{"formula": "Be3CdS2Se2", "sg": "P3m1, trigonal", "case": "at 8 GPa", "xc": "SevenNet-l3i5+D3(BJ) (machine-learned potential)", "average volume per atom [Å^3/atom]": 16.0}
{"formula": "YScO3 (yttrium scandate)", "sg": "R3c, rhombohedral", "xc": "MACE-MPA-0 (machine-learned potential)", "average volume per atom [Å^3/atom]": 13.2}
{"formula": "lithium vanadium niobium oxide (Li2V3NbO8)", "sg": "R-3m, rhombohedral", "xc": "PBE", "average volume per atom [Å^3/atom]": 10.7}
{"formula": "AsIn6P5", "sg": "C222, orthorhombic", "case": "-0.8% biaxial strain in the (001) plane", "xc": "LDA", "average volume per atom [Å^3/atom]": 25.2}
{"formula": "tin germanide (SnGe)", "sg": "P63mc, hexagonal", "xc": "GFN1-xTB (tight binding)", "average volume per atom [Å^3/atom]": 28.3}
{"formula": "titanium molybdenum tin sulfide (TiMo2SnS8)", "sg": "C2/m, monoclinic", "case": "+0.75% uniaxial strain along [100]", "xc": "PBEsol", "average volume per atom [Å^3/atom]": 19.6}
{"formula": "magnesium hafnium nitride (Mg4HfN4)", "sg": "P-43m, cubic", "xc": "PET-OMAD-S (machine-learned potential)", "average volume per atom [Å^3/atom]": 13.0}
{"formula": "TiNi", "sg": "P-6m2", "case": "at 7.5 GPa", "experimental value": "TiNi (P21/m) at ambient pressure: volume = 13.70 Å³/atom (diffraction)", "xc": "LDA", "average volume per atom [Å^3/atom]": 12.1}
{"formula": "CdSeTeZn", "sg": "Pmm2, orthorhombic", "case": "-0.8% biaxial strain in the (100) plane", "xc": "BLYP+D3", "average volume per atom [Å^3/atom]": 28.9}
{"formula": "titanium tantalum silicide (Ti3TaSi8)", "sg": "Cm, monoclinic", "xc": "r2SCAN", "average volume per atom [Å^3/atom]": 14.3}
{"formula": "alpha-cristobalite silicon dioxide", "case": "+1% biaxial strain in the (100) plane", "experimental value": "unstrained SiO2 (P41212): volume = 14.11 Å³/atom (10 K, diffraction)", "xc": "PBEsol", "average volume per atom [Å^3/atom]": 15.3}
{"formula": "MgMnGe2N4", "sg": "Cm", "xc": "SevenNet-0 (machine-learned potential)", "average volume per atom [Å^3/atom]": 13.5}
{"formula": "hcp Fe", "sg": "P63/mmc", "case": "at 6 GPa", "experimental value": "Fe (Im-3m) at ambient pressure: volume = 11.70 Å³/atom (8 K, diffraction)", "xc": "PBEsol", "average volume per atom [Å^3/atom]": 9.6}
{"formula": "Al4AsIn4P4Sb3", "sg": "R3m, rhombohedral", "xc": "r2SCAN", "average volume per atom [Å^3/atom]": 26.6}
{"formula": "kesterite Cu2GeTe4Zn", "xc": "AM05", "average volume per atom [Å^3/atom]": 26.8}
{"formula": "Co3Pt2Cu3 intermetallic", "sg": "P4mm, tetragonal", "xc": "PBEsol", "average volume per atom [Å^3/atom]": 12.1}
{"formula": "cesium rubidium lead iodide (CsRbPb2I6)", "sg": "P4/mmm, tetragonal", "xc": "PBEsol", "average volume per atom [Å^3/atom]": 48.9}
{"formula": "zirconium hafnium nitride (ZrHfN2)", "sg": "P4/mmm, tetragonal", "xc": "LDA", "average volume per atom [Å^3/atom]": 11.4}
{"formula": "lead titanium sulfide (PbTiS3)", "sg": "Pm-3m, cubic", "case": "at 3 GPa", "xc": "r2SCAN", "average volume per atom [Å^3/atom]": 20.9}
{"formula": "cubic BaSnO3", "sg": "Pm-3m", "experimental value": "volume = 13.87 Å³/atom (diffraction)", "xc": "PET-OMAD-S (machine-learned potential)", "average volume per atom [Å^3/atom]": 14.0}
{"formula": "Ni6SbTe2", "sg": "I4mm, tetragonal", "xc": "MACE-MPA-0 (machine-learned potential)", "average volume per atom [Å^3/atom]": 15.4}
{"formula": "W7Mo intermetallic", "sg": "C2/m, monoclinic", "case": "-1.2% biaxial strain in the (001) plane", "xc": "PET-OMAD-S (machine-learned potential)", "average volume per atom [Å^3/atom]": 15.5}
{"formula": "CoGeNiSi", "sg": "Pmm2, orthorhombic", "case": "-1.2% biaxial strain in the (010) plane", "xc": "PBEsol", "average volume per atom [Å^3/atom]": 11.7}
{"formula": "Co3Ge2SiTi3", "sg": "P-62m, hexagonal", "case": "P-62m order with 67% unlike pairs", "xc": "PBE", "average volume per atom [Å^3/atom]": 13.5}